Calculated properties

BiInTeO6 [#149] / DFT-r2SCAN / magnetic moment: 0.00 μB per atom
Y3Te2Se2 [#12] / DFT-r2SCAN / magnetic moment: 0.00 μB per atom
BaAg4Te3 [#123] / r2SCAN+rVV10 / magnetic moment: 0.00 μB per atom
Sc3Ti5N8 [#166] / DFT-PBEsol / magnetic moment: 0.00 μB per atom
TbZrPt6 [Fm-3m] / DFT-r2SCAN (remark: 4f moments left out) / magnetic moment: 0.00 μB per atom
WReCoB2 [Imm2] / DFT-r2SCAN / magnetic moment: 0.00 μB per atom
LaCu3Al2 [#65] / DFT-r2SCAN / magnetic moment: 0.00 μB per atom
Cd2SnSiP4 [#82] / DFT-HSE06 / magnetic moment: 0.00 μB per atom
MgCu2-type YFe2 / DFT-r2SCAN / magnetic moment: 1.23 μB per atom; vs experiment: saturation moment per atom = 0.9333 μB
MgZnS2 [#122] / r2SCAN+rVV10 / magnetic moment: 0.00 μB per atom
Ba2PtAl [#160] / DFT-r2SCAN (remark: the magnetic order is undecided) / magnetic moment: 0.17 μB per atom
Ba3Sr3Sb2N2 [P63/mmc] / r2SCAN+rVV10 / magnetic moment: 0.00 μB per atom
rhombohedral perovskite LaAlO3 / DFT-r2SCAN / magnetic moment: 0.00 μB per atom
Fe3Pd [Fm-3m] / DFT-r2SCAN / magnetic moment: 2.31 μB per atom
MgHg2Te3 [#44] / DFT-r2SCAN / magnetic moment: 0.00 μB per atom
LaTe3 [#63] / r2SCAN+D4 / magnetic moment: 0.00 μB per atom